Simulation summary

DFT (LDA) gives rhombohedral SnZnSeTe in R3m, No. 160 an electron band mass of 0.32 m₀. PET-OMat-S (machine-learned potential) gives tetragonal CrFePtNi in P4mm, No. 99 a lowest optical phonon frequency at Γ (imaginary shown as negative) of 110.0 cm⁻¹. DFT-PBE predicts that TaMoN2 in Imm2 has an average DOS within approximately ±0.2 eV of the Fermi level of 0.357 states/eV per atom and a mean Fermi speed of 4.854 10⁵ m/s. DFT-PBE gives monoclinic Zn3Mg3N4 in P2/m, No. 10 a speed of sound (shear waves, polycrystal) of 3.048 km s⁻¹ and a Debye temperature from elastic constants of 439.0 K. DFT-PBEsol gives tetragonal LiBSiO4 in I-4, No. 82 an E_form of -2.68 eV per atom. DFT-PBE predicts that HfTiSi2 in Cmmm has an E_form of -0.46 eV per atom. DFT-PBE predicts that trigonal TiNb2Mo3N6 in P3m1, No. 156 (+6.75% shear deformation between [11-20] and [1-100]) has an average DOS within approximately ±0.4 eV of the Fermi level of 0.423 states/eV per atom. PET-MAD-S 1.6 (machine-learned potential) predicts that a two-dimensional crystal of Al2BN3 (strained +1% along both in-plane axes) has a lowest optical phonon frequency at Γ (imaginary shown as negative) of 179.3 cm⁻¹. rigid-ion Morse (force field) predicts that cuprite (cuprous oxide) has a volume per atom of 13.0 A^3/atom. When Cu2O (Pn-3m) is measured, the volume is 12.96 Å³/atom (diffraction). MS2 predicts that CsCl-type TiRu has an average DOS within approximately ±0.2 eV of the Fermi level of 0.226 states/eV per atom and a mean Fermi speed of 7.354 10⁵ m/s. SCAN predicts that tetragonal Ba2TiPbO6 in P4/mmm, No. 123 has an electron band mass of 0.29 m₀. LAK gives rhombohedral YInN2 in R-3m, No. 166 a volume per atom of 14.0 A^3/atom. DFT-r2SCAN gives GaAl4As5 in Cm (-3% uniaxial strain along [001], other dimensions held) a hole effective mass (harmonic mean over directions) of 0.259 m₀, an energy difference ΔE with respect to the unstrained lattice of 10.28 meV atom⁻¹ and a uniaxial normal stress (compression negative) of -4.840 GPa. GLLB-SC predicts that B1 lead sulfide (+1% (001) biaxial strain, out-of-plane dimension fixed) has a computed E_g of 1.35 eV. In the lab, unstrained PbS (cubic, Fm-3m) shows a band gap of 0.41 eV (298 K). DFT-PBEsol gives Pb3ZrHf2O9 in Cm (remark: doubtful) an electron band mass of 0.35 m₀. PET-OMat-S (machine-learned potential) gives MgLiBi in P4/nmm an E_form of -0.35 eV per atom.